Simulation summary

CuScGe (R3m) by r²SCAN => enthalpy of formation -0.7 eV atom⁻¹
kieserite (MgSO$_4$·H$_2$O) by r²SCAN => enthalpy of formation -1.8 eV atom⁻¹ [expt.: formation enthalpy -382.9 kcal/mol for MgSO4(H2O)1 (298 K, crystalline)]
SrI$_2$ (Pbca) by r²SCAN => enthalpy of formation -1.9 eV atom⁻¹ [expt.: formation enthalpy -570 kJ/mol (298 K)]
ordered AgTe$_{0.5}$S$_{1.5}$ (Cc) by r2SCAN+rVV10 => enthalpy of formation -0.1 eV atom⁻¹
Tl2CrBr4 (P4/mmm) by r2SCAN+U+rVV10 => enthalpy of formation -0.9 eV atom⁻¹
Be$_3$CuNa$_2$P$_3$ (Imm2) by r2SCAN+rVV10 => enthalpy of formation -0.4 eV atom⁻¹
AgMnF4 (R-3) by GGA-PBE => enthalpy of formation -1.9 eV atom⁻¹
BiLiTe$_2$ (R-3m) by r2SCAN+rVV10 => enthalpy of formation -0.6 eV atom⁻¹
LaNiRuP2 (I-4m2) by r²SCAN => enthalpy of formation -1.1 eV atom⁻¹
Te2O5 (P-1) by r2SCAN+D4 => enthalpy of formation -1.0 eV atom⁻¹
BaLaO2Br (I41/amd) by r2SCAN+D3 => enthalpy of formation -3.2 eV atom⁻¹
T′-PdLa$_2$O$_4$ (I4/mmm) by r²SCAN => enthalpy of formation -2.8 eV atom⁻¹
(PH3Cl2)(ICl) (P-1) by r2SCAN+D4 => enthalpy of formation -0.4 eV atom⁻¹
Ta2NbB6 (P6/mmm) by r²SCAN => enthalpy of formation -0.7 eV atom⁻¹
Ir$_2$FeHf (Fm-3m) by r²SCAN => enthalpy of formation -0.5 eV atom⁻¹
OsCu$_3$Pb$_4$O$_{12}$ (R3) by r²SCAN => enthalpy of formation -0.9 eV atom⁻¹
Zn$_2$BaF$_6$ (P6$_3$/mcm) by r²SCAN => enthalpy of formation -3.1 eV atom⁻¹
FeO (Immm) by r2SCAN+U => enthalpy of formation -1.4 eV atom⁻¹ [expt.: FeO (Fm-3m): formation enthalpy -272 kJ/mol (powder, tabulated thermochemical value)]
Be$_3$Ni (Fm-3m) by r²SCAN => enthalpy of formation -0.3 eV atom⁻¹
MnNiAc$_2$O$_6$ (I4/mmm) by r2SCAN+U => enthalpy of formation -2.8 eV atom⁻¹
MgB$_2$C$_2$ (Pmma) by r²SCAN => enthalpy of formation -0.2 eV atom⁻¹
Ni$_2$Gd$_3$ (C2/m) by GGA-PBE => enthalpy of formation -0.3 eV atom⁻¹
Pt$_3$Hg$_2$O$_8$ (C2/m), spin polarisation off by r²SCAN => enthalpy of formation -0.5 eV atom⁻¹
GaYK$_2$Te$_4$ (I-4) by r²SCAN => enthalpy of formation -1.1 eV atom⁻¹